{"formula": "trigonal sodium magnesium silver fluoride (NaMgAgF6)", "sg": "P312", "xc": "SevenNet-l3i5 (machine-learned potential)", "volume [Å³/atom]": 14.1}
{"formula": "Bi3SbSeTe5", "sg": "Cm", "xc": "r²SCAN+D3(BJ)", "volume [Å³/atom]": 33.5}
{"formula": "hexagonal tungsten telluride (W3Te4)", "sg": "P63/m", "xc": "vdW-DF3-opt2", "volume [Å³/atom]": 23.9}
{"formula": "rhombohedral Pb2Cd3STe4", "sg": "R3m", "xc": "PBEsol", "volume [Å³/atom]": 36.5}
{"formula": "tetragonal Tl2ZnGeS4", "sg": "I-42m", "xc": "r²SCAN+SOC", "volume [Å³/atom]": 23.9}
{"formula": "trigonal tin silicide (SnSi3)", "sg": "P3m1", "xc": "SevenNet-l3i5 (machine-learned potential)", "volume [Å³/atom]": 23.9}
{"formula": "Cu2GeSTe2", "sg": "Cm", "xc": "r2SCAN", "volume [Å³/atom]": 23.8}
{"formula": "monoclinic strontium zinc phosphide (Sr3Zn2P4)", "sg": "C2/m", "xc": "r2SCAN", "volume [Å³/atom]": 22.9}
{"formula": "tetragonal intermetallic Y3CuZn2", "sg": "P4/mmm", "xc": "PBEsol", "volume [Å³/atom]": 21.2}
{"formula": "rhombohedral rubidium lithium arsenide (RbLi2As)", "sg": "R-3m", "xc": "WC", "volume [Å³/atom]": 25.2}
{"formula": "SiGe3", "sg": "R-3m", "xc": "SOGGA", "volume [Å³/atom]": 21.8}
{"formula": "tetragonal Ge5Sn", "sg": "I-4m2", "xc": "GFN1-xTB (tight binding)", "volume [Å³/atom]": 25.5}
{"formula": "PbMgSnSe3", "sg": "Imm2", "xc": "PBEsol", "volume [Å³/atom]": 25.3}
{"formula": "CuAgIn2S2Se2", "sg": "P1", "xc": "LDA", "volume [Å³/atom]": 23.6}
{"formula": "α-cristobalite SiO2", "sg": "P41212", "case": "+2% biaxial strain in the (110) plane", "lab value": "unstrained SiO2 (P41212): volume = 14.35 Å³/atom (diffraction)", "xc": "PET-MAD-S 1.6 (machine-learned potential)", "volume [Å³/atom]": 15.0}
{"formula": "BaZrS3", "sg": "R-3c", "xc": "r2SCAN", "volume [Å³/atom]": 25.2}
{"formula": "Al2Co", "sg": "P4/mmm", "xc": "HISS", "volume [Å³/atom]": 14.2}
{"formula": "ZrAl2Mn3", "sg": "P4/mmm", "xc": "rMS-RPBEl", "volume [Å³/atom]": 15.7}
{"formula": "hexagonal scandium aluminum oxide (Sc2AlO)", "sg": "P63/mmc", "xc": "MACE-MPA-0 (machine-learned potential)", "volume [Å³/atom]": 15.7}
{"formula": "monoclinic NaBaBO3", "sg": "C2/m", "lab value": "volume = 13.52 Å³/atom (296 K, diffraction)", "xc": "PBEsol", "volume [Å³/atom]": 13.3}
{"formula": "orthorhombic InAl4SbAs4", "sg": "Imm2", "case": "at 6 GPa", "xc": "r2SCAN", "volume [Å³/atom]": 23.2}
{"formula": "trigonal BeZnSeTe", "sg": "P3m1", "case": "at 1.5 GPa", "xc": "PET-OMat-S (machine-learned potential)", "volume [Å³/atom]": 22.6}
{"formula": "MnGaSn", "sg": "I4mm", "xc": "PBEsol", "volume [Å³/atom]": 16.5}
{"formula": "tetragonal ruthenium silver oxide (RuAgO4)", "sg": "I-4", "xc": "MACE-MPA-0 (machine-learned potential)", "volume [Å³/atom]": 20.1}
{"formula": "orthorhombic Ca3SeSiC2", "sg": "Cmmm", "xc": "r2SCAN", "volume [Å³/atom]": 25.2}
{"formula": "Mg5ZnO6", "sg": "P4/mmm", "case": "at 4.5 GPa", "xc": "PET-MAD-S 1.6 (machine-learned potential)", "volume [Å³/atom]": 9.1}
{"formula": "monoclinic AgAu2TeSe3I", "sg": "Cm", "case": "uniaxially strained by -1.5% along [001]", "xc": "PBEsol", "volume [Å³/atom]": 26.8}
{"formula": "InGaAl2Sb4", "sg": "Amm2", "xc": "r2SCAN", "volume [Å³/atom]": 30.7}
{"formula": "CuPO2", "sg": "I-42d", "xc": "r2SCAN", "volume [Å³/atom]": 11.6}
{"formula": "delta-Sb2Te", "case": "uniaxially strained by -1.6% along [1-100]", "xc": "r²SCAN+D3(BJ)", "volume [Å³/atom]": 31.6}
{"formula": "orthorhombic calcium cobalt platinum nitride (Ca2CoPtN2)", "sg": "Pmmm", "xc": "OFR2", "volume [Å³/atom]": 15.4}
{"formula": "hexagonal Rh2Zn4GeSi", "sg": "P-6m2", "xc": "r2SCAN", "volume [Å³/atom]": 14.8}